Simulation summary

LDA predicts that InLa$_2$O$_6$Sc (#146) has an electron effective mass m* of 0.71 m_0.

MACE-MPA-0+D3(BJ) (machine-learned potential) predicts that Ca3SiSe (Imma) (-3% biaxial strain in the (001) plane, other dimensions held) has an E(ε) − E(0) of 11.93 meV per atom and a half-trace of the in-plane stress tensor (compression negative) of -2.400 GPa.

PW91 gives RbTl2Bi (Fm-3m) a frequency of the lowest Γ-point optical mode (negative values denote imaginary frequencies) of 51.01 1/cm.

PBEsol gives AuSb$_2$ (#225) a ρ$_{calc}$ of 9.422 g cm⁻³, a nearest-neighbor distance averaged over all atoms of 2.932 Å, an a of 6.772 Å and an average distance from the Sb site to its 4 nearest neighbors of 2.932 Å. As measured, it has a = 6.656 Å (diffraction). As measured, AuSb2 (aurostibnite, Pa-3) has a density of 9.9 g/cm³.

r2SCAN predicts that Al$_4$C$_4$Hf (#164) has a computed electronic band gap of 0.00 eV.

r2SCAN gives CaCdPd$_2$ (#225) a DOS within ~0.2 eV of E$_F$ of 0.414 states/eV per atom, an average Fermi velocity of 7.448 10⁵ m/s, a c$_{11}$ of 83.86 GPa, a c$_{12}$ of 90.03 GPa and a c$_{44}$ of 42.93 GPa.

LDA predicts that 4H-CSi (#186) (+1% biaxial strain in the (0001) plane) has a computed electronic band gap of 2.29 eV. In experiments on unstrained CSi (4H, P63mc), the band gap is 3.26 eV (indirect).

r2SCAN predicts that Mg2CdCaTe4 (Cm) has a formation energy per atom of -1.05 eV atom⁻¹.

CHGNet 0.3.0 (machine-learned potential) predicts that a nanosheet of Se$_2$V has an in-plane ⟨Y$_{2D}$⟩ of 21.47 N/m.

r2SCAN predicts that InGa2B3N6 (P3m1) has a hole eff. mass (directional harmonic avg.) of 1.001 m_0.

PBEsol gives Ge$_2$N$_4$Si (#6) (+2.4% shear strain between [001] and [010]) a nearest-neighbor distance averaged over all atoms of 1.785 Å, a distance from nitrogen to the closest atom in its first coordination shell of 1.737 Å and a maximum distance from N to its first-shell neighbors of 1.874 Å.

TPSS predicts that Al$_2$LiNaO$_4$ (#7) has a hole eff. mass (directional harmonic avg.) of 2.977 m_0.